LDA run on cesium barium phosphide (CsBaP) (P4/nmm) (remark: doubtful) finished: CBM effective mass = 0.81 m_0
LDA run on Ca4 Ga6 O12 S1 (I-43m) finished: CBM effective mass = 0.41 m_0
r2SCAN run on cadmoselite (CdSe), uniaxial ε_[1-100] = +2.4%, ε⊥ = 0 finished: CBM effective mass = 0.10 m_0; vs observed: unstrained CdSe (wurtzite, P63mc): electron mass 0.13 m_e (300 K)
BEEF-vdW run on H1 K1 Na1 P1 (P3m1), under uniaxial strain of +3% in the [11-20] direction finished: CBM effective mass = 0.25 m_0
LAK run on cadmium arsenide (CdAs2) (Pna2_1) finished: CBM effective mass = 0.20 m_0; vs observed: CdAs2 (I4122): electron mass 0.2 m_e
LDA run on wurtzite GaAs, (11-20)-plane biaxial strain: -1.5% (remark: doubtful: the result may have an error that comes from the set-up or the analysis) finished: CBM effective mass = 0.06 m_0; vs observed: unstrained GaAs (zinc blende, F-43m): electron mass 0.067 m_e (literature value)
HSE06 run on copper molybdenum oxide (Cu2MoO4) (Fd-3m) (remark: doubtful) finished: CBM effective mass = 1.78 m_0
HSE06 run on B2 F2 O3 Sr1 (P31m) finished: CBM effective mass = 0.50 m_0
r2SCAN run on Ca2GeO4 (Ama2), on the lattice of Sr2GeO4 finished: CBM effective mass = 0.41 m_0
r2SCAN+D3(BJ) run on SbAs5S3Se6 (Cm), +1.5% uniaxial strain along [100] finished: CBM effective mass = 0.18 m_0
AK13 run on Cd1 Se1 Sn1 Te1 (P6_3mc) finished: CBM effective mass = 0.21 m_0
rev-vdW-DF2 run on Ge1 Mg1 O3 (P2_1/m), uniaxial ε_[010] = +3%, ε⊥ = 0 finished: CBM effective mass = 0.37 m_0
rev-vdW-DF2 run on Cr1 Se4 Te2 W2 (P3m1) (remark: doubtful) finished: CBM effective mass = 1.78 m_0
PBEsol+D3 run on C4H10N2O2 (Pnma) finished: CBM effective mass = 2.25 m_0
r2SCAN+rVV10 run on AgPbSeF (P4/nmm) finished: CBM effective mass = 0.71 m_0
PBEsol run on S2 Se1 Te1 Zn4 (Pm), (001)-plane biaxial strain: -2.4% finished: CBM effective mass = 0.16 m_0
PBEsol run on zirconium molybdenum tungsten oxide (ZrMoWO8) (Cm), under uniaxial strain of +0.75% in the [010] direction finished: CBM effective mass = 0.83 m_0
PBEsol+D3 run on cubic CaSiO3 perovskite, under uniaxial strain of -3% in the [001] direction finished: CBM effective mass = 0.52 m_0
BLYP run on magnesium telluride (MgTe) (F-43m), at a pressure of 4.5 GPa finished: CBM effective mass = 0.18 m_0
r2SCAN run on F5 Ge1 K2 Na1 O1 (I4mm), (110)-plane biaxial strain: +2.25% finished: CBM effective mass = 0.58 m_0
LDA run on strontium lead selenide (Sr5PbSe6) (P-31m) (remark: doubtful) finished: CBM effective mass = 0.70 m_0
r2SCAN run on As1 Au1 Te1 (C2/c) (remark: doubtful) finished: CBM effective mass = 0.20 m_0
PBEsol run on Cd3 Mg1 Se3 Te1 (P3m1) (remark: doubtful: the gap is so narrow that the bands may be inverted) finished: CBM effective mass = 0.07 m_0
PBEsol run on Cd2 S4 Se3 Zn5 (R3m) finished: CBM effective mass = 0.11 m_0
PBEsol run on orthorhombic-I HfO2 (Pbca) finished: CBM effective mass = 1.16 m_0
PBEsol run on Ga2 Se4 Te1 (I4/m), under uniaxial strain of +2% in the [001] direction finished: CBM effective mass = 0.19 m_0
GFN1-xTB (tight binding) run on brookite (TiO2), under uniaxial strain of +0.75% in the [100] direction (remark: doubtful) finished: CBM effective mass = 2.82 m_0; vs observed: unstrained TiO2 (anatase, I41/amd): electron mass 1 m_e (approximate)
rVV10 run on Ga1 In1 Li2 Se2 Te2 (C2) finished: CBM effective mass = 0.20 m_0
LMBJ run on InAlS2Se (Cmc21), -1.5% biaxial strain in the (010) plane finished: CBM effective mass = 0.46 m_0
MS1 run on Kr (Fm-3m), at a pressure of 6 GPa finished: CBM effective mass = 0.38 m_0; vs observed: Kr (solid, Fm-3m) at ambient pressure: electron mass 0.5 m_e (from Wannier series of methyl iodide impurity, impurity absorption spectra)
HSE06 run on copper phosphide (Cu3P) (Pm-3m) finished: CBM effective mass = 0.30 m_0
HSE06 run on C2H8MnN2O4Te2 (P2_1/c), at a pressure of 8 GPa finished: CBM effective mass = 0.64 m_0